tetragonal Ba$_{4}$CaTe$_{5}$ (space group I4/mmm, No. 139) ((110) in-plane biaxial strain of +2.4%) was studied in PBE0, where its calculated band gap equals 2.97 eV. Within HSE, rhombohedral NaEuS$_{2}$ (space group R-3m, No. 166) is found to have a largest spin moment on one atom of 6.127 μB. Within LDA, rhombohedral GaAlS$_{3}$ (space group R3c, No. 161) (remark: without LO-TO splitting) is found to have a highest zone-center phonon frequency of 402 cm-1. Within WC, orthorhombic NiGe (space group Pnma) (-1% biaxial strain in the (001) plane) is found to have a volume of 13.1 Å³/atom. In the lab, unstrained NiGe (Pnma) shows a volume of 13.40 Å³/atom (diffraction). Within GGA-PBEsol, trigonal Na$_{4}$SeS$_{3}$ (space group P3m1, No. 156) (remark: doubtful) is found to have a mean electronic relative permittivity of 4.797 and a long-wavelength refractive index (mean over directions) of 2.190. rhombohedral Cd$_{2}$Be$_{2}$S$_{3}$Se (space group R3m, No. 160) was studied in GGA-PBEsol, where its elastic Debye temperature equals 302.2 K. Within LDA, tetragonal Hg$_{3}$ZnTe$_{4}$ (space group I-42m, No. 121) is found to have a shear modulus (Hill average) of 17.03 GPa, a Young's modulus (Hill average) of 45.74 GPa, an elastic constant C11 of 62.04 GPa, an elastic constant C12 of 41.74 GPa, an elastic constant C13 of 41.77 GPa and an elastic constant C33 of 61.61 GPa. Within PET-OMat-S (machine-learned potential), ScCo2NiC (space group P4/mmm) is found to have a volume of 11.2 Å³/atom. Within HSE, cubic ScRhS (space group F-43m, No. 216) is found to have a calculated band gap of 0.35 eV. RbK2TeF (space group P4/mmm) was studied in SevenNet-0 (machine-learned potential), where its elastic constant C44 equals 8.51 GPa, its Poisson's ratio (Hill average) equals 0.301, its longitudinal speed of sound in a polycrystal equals 3.357 km/s, its transverse speed of sound in a polycrystal equals 1.790 km/s and its elastic Debye temperature equals 189.2 K. trigonal TiPt$_{2}$S$_{2}$Se$_{4}$ (space group P3m1, No. 156) was studied in LDA, where its volume equals 19.1 Å³/atom. Within r2SCAN+D3(BJ)-ATM, trigonal RbCdInF$_{6}$ (space group P312, No. 149) is found to have a lowest optical phonon at the zone centre (negative if imaginary) of 60.90 cm⁻¹, a mean electronic relative permittivity of 2.008, a long-wavelength refractive index (mean over directions) of 1.417 and a birefringence (extraordinary less ordinary index) of -0.058.